Simulation summary

At the r²SCAN+D3(BJ) level, Ga$_{2}$AlPAs$_{2}$ (I-4m2, #119) (-3.6% biaxial strain in the (100) plane, other dimensions held) shows a calculated direct gap E$_{g}$,dir of 1.458 eV.
According to vdW-DF-cx, BaSrZr2O6 (Amm2) (-1.5% biaxial strain in the (001) plane) has a calculated direct gap E$_{g}$,dir of 3.430 eV.
At the DFT (LDA) level, Hf2SnSiO8 (I-4m2) (+1% biaxial strain in the (001) plane) shows a calculated direct gap E$_{g}$,dir of 3.397 eV.
According to DFT-HSE06, KAg$_{2}$AsO$_{4}$ (I-42m, #121) has a calculated direct gap E$_{g}$,dir of 2.674 eV.
According to DFT-PBE, InSc$_{3}$O$_{6}$ (Cm, #8) (+2.4% biaxial strain in the (010) plane) has a calculated direct gap E$_{g}$,dir of 3.374 eV.
At the DFT (LDA) level, ScZnInO$_{4}$ (R3m, #160) shows a calculated direct gap E$_{g}$,dir of 1.853 eV.
At the GW (G0W0 from PBE) level, PbHgS$_{2}$ (R3m, #160) shows a calculated direct gap E$_{g}$,dir of 1.215 eV.
According to DFT-r2SCAN, ScGaO3 (R32) (on the lattice of InGaO3) has a calculated direct gap E$_{g}$,dir of 4.048 eV.
In experiments on LaScO3 (Pnma), the band gap is 6.0 eV (onset of optical conductivity). According to DFT-HSE06, LaScO3 (R-3c) has a calculated direct gap E$_{g}$,dir of 5.778 eV.
At the DFT-r2SCAN level, Ga$_{3}$PSb$_{2}$ (I-4m2, #119) shows a calculated direct gap E$_{g}$,dir of 0.473 eV.
As measured, unstrained ZnS (F-43m) has a band gap of 3.7 eV (295 K, optical transmission). At the DFT-PBE level, 10H-ZnS (P63mc) (+2.4% uniaxial strain along [0001], other dimensions held) shows a calculated direct gap E$_{g}$,dir of 1.873 eV.
At the HSE06@PBE level, LaLuSi$_{2}$O$_{7}$ (C2, #5) shows a calculated direct gap E$_{g}$,dir of 6.748 eV.
At the r²SCAN+rVV10 level, WSeTe (P-6m2, #187) shows a calculated direct gap E$_{g}$,dir of 0.673 eV.
At the HSE06+D3(BJ) level, a sheet of PbBi2Se4 shows a calculated direct gap E$_{g}$,dir of 1.557 eV.
According to GLLB-SC, GeSi2N4 (P21/m) (+0.8% biaxial strain in the (001) plane) has a calculated direct gap E$_{g}$,dir of 5.333 eV.
At the MS2 level, half-Heusler ZrPdSn shows a calculated direct gap E$_{g}$,dir of 1.070 eV.
As measured, C (diamond) at ambient pressure has a smallest direct gap of 7.3 eV (E0' transition). According to PBE0@PBE, lonsdaleite (carbon) (at 2 GPa) has a calculated direct gap E$_{g}$,dir of 6.997 eV.
According to RPBE, Cd2SeTe (P3m1) has a calculated direct gap E$_{g}$,dir of 0.252 eV.
At the GFN1-xTB (tight binding) level, Y$_{3}$Si$_{6}$N$_{11}$ (P4bm, #100) (+2% uniaxial strain along [001]) shows a calculated direct gap E$_{g}$,dir of 0.549 eV.
According to r²SCAN+rVV10, HfSn$_{2}$SiO$_{8}$ (Cmm2, #35) has a calculated direct gap E$_{g}$,dir of 2.659 eV.
At the optB88-vdW level, SnPtS$_{3}$Se (P3m1, #156) (+0.8% biaxial strain in the (0001) plane) shows a calculated direct gap E$_{g}$,dir of 1.154 eV.
As measured, unstrained AlP (zincblende, F-43m) has a smallest direct gap of 3.58 eV (300 K). At the WC level, wurtzite AlP (P63mc) (+2.25% shear strain between [11-20] and [0001]) shows a calculated direct gap E$_{g}$,dir of 2.302 eV.
At the HSE06@PBE level, KTlF$_{4}$ (I4/mcm, #140) shows a calculated direct gap E$_{g}$,dir of 4.230 eV.
According to HSE06@PBE, MgHg$_{2}$Zn$_{5}$Te$_{8}$ (P3m1, #156) has a calculated direct gap E$_{g}$,dir of 1.032 eV.
At the HSE06@PBE level, Hf$_{3}$ZrS$_{8}$ (C2/m, #12) (+3% uniaxial strain along [001]) shows a calculated direct gap E$_{g}$,dir of 1.794 eV.
According to GW (G0W0 from PBE), GaAl$_{3}$AsSb$_{3}$ (Cm, #8) (+2% biaxial strain in the (100) plane) has a calculated direct gap E$_{g}$,dir of 0.675 eV.
At the DFT-HSE06 level, BiSbTe$_{3}$ (R3m, #160) shows a calculated direct gap E$_{g}$,dir of 0.344 eV.
According to DFT (LDA), In$_{7}$GaTe$_{4}$Se$_{4}$ (Pm, #6) (remark: doubtful: the gap is so narrow that the bands may be crossed or inverted) has a calculated direct gap E$_{g}$,dir of 0.096 eV.
According to LAK, In$_{4}$SbP$_{3}$ (P-43m, #215) has a calculated direct gap E$_{g}$,dir of 0.573 eV.
At the r²SCAN+rVV10 level, Al$_{5}$BN$_{6}$ (P3m1, #156) shows a calculated direct gap E$_{g}$,dir of 4.669 eV.
At the mBJ level, SnSi$_{2}$O$_{6}$ (C2, #5) (+0.75% biaxial strain in the (001) plane) shows a calculated direct gap E$_{g}$,dir of 5.815 eV.
At the GW (G0W0 from PBE) level, Al$_{2}$SeS (P3m1, #156) (+0.8% biaxial strain in the (0001) plane) shows a calculated direct gap E$_{g}$,dir of 3.439 eV.